First-principles data

Crystal & Symmetry & Case & experimental value & Theory & Remark & Result \\
\hline
S$_{7}$O$_{6}$F$_{30}$ & R$\bar{3}$ & - & - & hybrid DFT (HSE06) & - & calculated minimum vertical band gap 5.318 eV \\
Rb$_{3}$SbBr$_{6}$ & Fm$\bar{3}$m & - & - & DFT-PBEsol & - & volume per atom 41.8 Å3/atom \\
scandium platinum antimonide (ScPt$_{5}$Sb) & P4/mmm & uniaxial [100] strain of +1.2% & - & DFT (r2SCAN) & - & D(E) averaged from about 0.2 eV below to about 0.2 eV above E$_{F}$ 0.149 states/eV per atom; E$_{strained}$ − E$_{unstrained}$ 1.194 meV per atom; applied uniaxial stress (σ > 0 for tension) 1.875 GPa \\
LiGaCl$_{3}$Br & P1 & - & - & DD-PBE0 & - & calculated band-gap energy 7.51 eV \\
tetragonal AgGaS$_{2}$ & - & (110) plane strained biaxially by -0.8% & unstrained AgGaS2 (chalcopyrite, I-42d): band gap 2.73 eV (300 K) & hybrid DFT (HSE06) & - & calculated band-gap energy 2.30 eV \\
vanadium arsenide (VAs$_{2}$) & I4/mmm & - & - & PET-OMat-S (machine-learned potential) & - & volume per atom 15.5 Å3/atom \\
bismuthinite (Bi$_{2}$S$_{3}$) & - & - & a = 11.322 Å (powder X-ray diffraction, on the paper's own axes), density 6.8 g/cm³ (bismuthinite) & r2SCAN+D3(BJ) & - & a-axis length 11.35 Å; b-axis lattice constant 3.982 Å; unit cell dimension c 11.07 Å; crystal density 6.825 g/cm³; avg. NN distance r$_{NN}$ 2.654 Å; shortest S nearest-neighbour distance 2.607 Å \\
manganese boride (MnB$_{2}$) & P6/mmm & +2.4% axial strain along [0001] at fixed cross-section & unstrained MnB2 (AlB2 type, P6/mmm): saturation moment per atom 0.0833 μB (bulk magnetic measurements) & DFT-PBEsol & - & net magnetization 0.00 μB/atom \\
copper vanadium gallium oxide (Cu$_{2}$VGaO$_{4}$) & P$\bar{6}$m2 & with the lattice vectors of Cu$_{2}$AlGaO$_{4}$ & - & DFT (r2SCAN) & - & net magnetization 0.25 μB/atom \\
Rb$_{2}$NaSbO$_{4}$ & I$\bar{4}$ & - & - & hybrid DFT (HSE06) & doubtful & hole conductivity effective mass (directional harmonic mean) 5.317 m₀ \\
Fe3Cu2Co2 & C2/m & on the lattice of Ru3Cu2Co2 & - & PBEsol+SOC & - & net magnetization 1.58 μB/atom \\
silver gold gallium fluoride (Ag$_{2}$AuGaF$_{6}$) & C2/m & - & - & HSE12s & - & calculated minimum vertical band gap 2.958 eV; hole conductivity effective mass (directional harmonic mean) 2.390 m₀ \\
intermetallic Au$_{3}$AgSn$_{3}$ & Cm & (100) plane strained biaxially by +0.5% & - & TM & - & D(E) averaged from about 0.2 eV below to about 0.2 eV above E$_{F}$ 0.361 states/eV per atom; average in-plane stress (tensile positive) 0.529 GPa \\
MnPdP & P-62m & spins up-up-down & - & AM05 & - & net magnetization 0.31 μB/atom \\
BeFeSi & I4mm & on the lattice of BeOsSi & - & r2SCAN0 & - & calculated band-gap energy 2.15 eV \\
barium lead gold arsenide (BaPbAu$_{2}$As$_{2}$) & P$\bar{3}$m1 & - & - & DFT (LDA) & - & D(E) averaged from about 0.2 eV below to about 0.2 eV above E$_{F}$ 0.174 states/eV per atom \\
YIn5AlN7 & R3m & - & - & SevenNet-l3i5 (machine-learned potential) & - & volume per atom 12.6 Å3/atom \\
Ge3PO4F3 & R3 & - & - & r2SCAN+rVV10 & - & enthalpy of formation -2.05 eV/atom \\
CsCaSbCl6 & P312 & - & - & hybrid DFT (HSE06) & - & calculated band-gap energy 4.44 eV \\
actinium chromium aluminum oxide (Ac$_{2}$CrAlO$_{6}$) & P4/mmm & - & - & CHGNet 0.3.0 (machine-learned potential) & not the ground state & elastic constant C$_{44}$ 76.69 GPa; ν (Hill average) 0.321; v$_{L}$ (polycrystal) 5.650 km/s; transverse sound velocity v$_{t}$ of the polycrystalline aggregate 2.900 km/s; Debye temperature (elastic) 420.0 K \\
Ag13In3 & Amm2 & -1% uniaxial strain along [100] & - & HISS & - & D(E) averaged from about 0.4 eV below to about 0.4 eV above E$_{F}$ 0.250 states/eV per atom \\
intermetallic AlRu$_{7}$ & Fm$\bar{3}$m & - & - & PET-OMat-S (machine-learned potential) & - & enthalpy of formation 0.04 eV/atom \\
AsOF & Cc & under 8 GPa pressure & - & MACE-MPA-0+D3(BJ) (machine-learned potential) & - & volume per atom 13.0 Å3/atom \\
LaRu2GeSi & I4mm & +2.25% biaxial strain in the (001) plane & - & PBEsol+DMFT & - & maximum long-time d-shell magnetic moment in the paramagnetic phase 0.057 μ_B; maximum equal-time d-shell moment 1.455 μ_B; effective mass enhancement 1.079 \\
intermetallic MnFePtCo & Imm2 & uniaxial [100] strain of -3.6% & - & DFT-PBEsol & - & d$_{max}$ from Co to its first coordination shell 2.656 Å; strain averaged over the two transverse directions 1.384 % \\
Hg4SSe2Te & R3m & -0.75% biaxial strain in the (10-10) plane & - & DFT (r2SCAN) & - & E$_{strained}$ − E$_{unstrained}$ 0.599 meV per atom; average in-plane stress (tensile positive) -0.442 GPa \\
potassium titanium nitride (K$_{2}$TiN$_{2}$) & P$\bar{3}$m1 & (0001) plane strained biaxially by +1.2% & - & DFT-PBEsol & - & calculated band-gap energy 0.00 eV \\
Ga$_{2}$STe$_{2}$ & Imm2 & (100) plane strained biaxially by +1.5% & - & DSH & - & calculated minimum vertical band gap 2.683 eV \\
intermetallic Ni$_{2}$Co$_{7}$ & Immm & (100) plane strained biaxially by -1% & - & DFT (r2SCAN) & - & D(E) averaged from about 0.2 eV below to about 0.2 eV above E$_{F}$ 0.812 states/eV per atom; near-E$_{F}$ spin polarization -68.62 %; max. atomic spin moment m$_{s}$ 1.958 μ_B; E$_{strained}$ − E$_{unstrained}$ 3.008 meV per atom; average in-plane stress (tensile positive) -4.619 GPa \\
Ga$_{3}$AlNP$_{3}$ & Pmm2 & - & - & DFT (r2SCAN) & - & hole conductivity effective mass (directional harmonic mean) 0.265 m₀ \\
CaBe2Ge2-type UCo$_{2}$P$_{2}$ & - & - & - & DFT-PBEsol & - & elastic constant C$_{44}$ 105.7 GPa; max. atomic spin moment m$_{s}$ 1.311 μ_B; ν (Hill average) 0.311; v$_{L}$ (polycrystal) 5.714 km/s; transverse sound velocity v$_{t}$ of the polycrystalline aggregate 2.992 km/s; Debye temperature (elastic) 420.1 K \\
magnesium mercury sulfide (MgHgS$_{2}$) & Cm & - & - & hybrid DFT (HSE06) & - & shortest Hg nearest-neighbour distance 2.561 Å; d$_{max}$ from Hg to its first coordination shell 2.570 Å \\